TASK predicts that CO2 phase I (under an applied pressure of 6 GPa) has a harmonic mean of the directional hole effective masses of 3.422 m_0.
optB88-vdW gives COTe in R3m (uniaxial strain ∥ [11-20]: +1%) an E(ε) − E(0) of 0.081 meV per atom and a tension-positive uniaxial stress of 0.096 GPa.
GGA-PBEsol gives ScHOSe in P21/m a lowest zone-center optical phonon frequency (negative if imaginary) of 96.18 cm^-1, a mean high-frequency relative permittivity of 7.265 and a direction-averaged n(0) of 2.695.
revM06 predicts that YInK2I6 in R3 has a calculated E_gap of 5.00 eV.
PET-OMat-S+D3(BJ) (machine-learned potential) gives C4H12F4O2Se2Sn2 in P-1 (under an applied pressure of 1.5 GPa) (remark: without LO-TO splitting) a highest-frequency Γ mode without LO–TO splitting of 3116 cm^-1.
r2SCAN meta-GGA predicts that Y4Sb3S in Pmm2 (+1.5% (100) biaxial strain) has a V/N of 29.2 A^3/atom.
HSE06+D3(BJ) predicts that C12H12S4 in P2_1/c (under an applied pressure of 4 GPa) (remark: doubtful: the cell isn't fully relaxed) has a V/N of 8.5 A^3/atom. In the lab, C12H12S4 (P21/c) at ambient pressure shows a volume of 10.66 Å³/atom (296 K, diffraction).
TPSS gives Sr3Mg2Bi4 in C2/m (remark: doubtful: it includes the strain energy of another functional's geometry) a formation energy of -0.74 eV atom⁻¹.
WC gives GaAgS2 in R-3m a calculated E_gap of 0.79 eV. When GaAgS2 (I-42d) is measured, the band gap is 2.56 eV.
HSE06 hybrid DFT predicts that TaNbO5 in Cm has a calculated lowest direct bandgap of 4.548 eV.
HSE06 hybrid DFT gives YSb in P4/mmm (remark: doubtful: it relaxed to a cell whose proportions differ from the given one's by over 8%) a calculated E_gap of 0.00 eV.
vdW-DF predicts that Co8WTiTa2 in P-4m2 has a total magnetic moment per atom of 0.29 μ_B/atom.
r2SCAN meta-GGA predicts that Al3N2As in I-4m2 (-0.75% biaxial strain in the (001) plane) has an average DOS within approximately ±0.2 eV of the Fermi level of 0.060 states/eV per atom, an E(ε) − E(0) of 0.810 meV per atom and a mean in-plane stress σ∥ (positive = tensile) of -1.078 GPa.
GGA-PBEsol gives NiCr3 in Pm-3n a compression modulus of 271 GPa.
GGA-PBEsol predicts that AgCa2SbS4 in Cmmm has an energy relative to the P2/m ordering of -74.87 meV per atom.
HSE06 hybrid DFT predicts that Cd6S5Te in R3 (uniaxial strain ∥ [1-100]: +0.5%) has a mean strain normal to the load axis of -0.174 %.
r2SCAN meta-GGA gives SnGeO4 in Cmmm (+2.4% (100) biaxial strain) a V/N of 11.1 A^3/atom.
DFT-LDA predicts that tetragonal MoSrO4 (remark: doubtful: it includes the strain energy of another functional's geometry) has a formation energy of -3.03 eV atom⁻¹. In experiments on it, the formation enthalpy is -1549 kJ/mol (298 K, Kubaschewski's thermochemical tables).
PET-OMAD-S (machine-learned potential) predicts that NbTiSc2Ge2 in P-4m2 (+1.5% (001) biaxial strain) has a V/N of 18.6 A^3/atom.
PBE0-1/3 gives Zn2Be2NaP3 in C2/m (R-3m site ordering, fraction of unlike pairs = 67%) a calculated E_gap of 2.04 eV.
DFT-LDA predicts that HfZrPtS6 in Cm (remark: doubtful: it includes the strain energy of another functional's geometry) has a formation energy of -1.25 eV atom⁻¹.
DFT-LDA gives MgHg2SSe2 in P-3m1 a formation energy of -0.49 eV atom⁻¹.
TASK predicts that B5AlN4P2 in R3 ((0001) plane strained biaxially by +1%, remaining dimensions unchanged) (remark: doubtful) has a CBM effective mass of 0.66 m_0.
r2SCAN meta-GGA predicts that Ba3ZrTi2O9 in Pmm2 (+3% biaxial strain in the (010) plane, other dimensions held) has an average nearest-neighbour interatomic distance of 2.141 Å, a minimum first-shell distance around O of 1.799 Å and a longest O bond length in the first coordination shell of 2.186 Å.
vdW-DF2 predicts that In2CoS4 in I-4 (remark: doubtful: it includes the strain energy of another functional's geometry) has a formation energy of -0.61 eV atom⁻¹.
GGA-PBEsol gives In2MgSiN4 in I-42m a CBM effective mass of 0.18 m_0.
r2SCAN meta-GGA predicts that AuLaO3 in Ama2 (remark: doubtful) has a CBM effective mass of 2.72 m_0.
rMS-RPBEl predicts that Pb2Fe5Ge in I4/mmm has an average DOS within approximately ±0.2 eV of the Fermi level of 0.690 states/eV per atom, a spin polarization near the Fermi level of -26.81 % and a maximum spin magnetic moment on a single atom of 2.751 μ_B.
rev-vdW-DF2 gives CdI2-type HfTe2 (strained +2.4% in shear between [11-20] and [0001]) an average DOS within approximately ±0.2 eV of the Fermi level of 0.293 states/eV per atom, an avg. Fermi velocity vF of 4.584 10⁵ m/s, an E(ε) − E(0) of 0.900 meV per atom and a τ of 0.406 GPa.
r2SCAN meta-GGA gives CuFr2Cl5 in P4/mmm ((001) plane strained biaxially by +1.5%, remaining dimensions unchanged) (remark: doubtful: the k-mesh, or the interpolation on it, may be too coarse) a maximum spin magnetic moment on a single atom of 0.538 μ_B.
r²SCAN0 gives NaInO2 in R-3m (-1.6% uniaxial strain along [1-100]) a calculated lowest direct bandgap of 4.806 eV. Experimentally, NaInO2 (R-3m) has an optical gap of 3.85 eV (from a Tauc plot, at an unstated temperature, by diffuse reflectance, on a powder).
PBEsol+SOC predicts that MnPt2Fe in Pmmm (remark: not the ground state) has an average DOS within approximately ±0.2 eV of the Fermi level of 1.099 states/eV per atom, a maximum spin magnetic moment on a single atom of 3.367 μ_B and a maximum absolute m_orb over all atomic sites of 0.053 μ_B.